Calculated properties

When Fe2PtNi in C2/m is calculated with PET-OMat-S (machine-learned potential), the energy of formation is -0.09 eV per atom.

We ran DFT (LDA) on Pd3P2S8 in P-3m1 and found that its energy of formation is -0.45 eV per atom.

When PdAuSn8 in C222 is calculated with TPSS (remark: doubtful: it includes the strain energy of another functional's geometry), the energy of formation is -0.21 eV per atom.

When YTaO4 in P21 is calculated with DFT-PBE (remark: doubtful: it includes the strain energy of another functional's geometry), the energy of formation is -3.22 eV per atom. As measured, YTaO4 (M' monoclinic, P2/c) has a formation enthalpy of -2067 kJ/mol (powder, 298 K, oxide melt solution calorimetry with literature oxide enthalpies).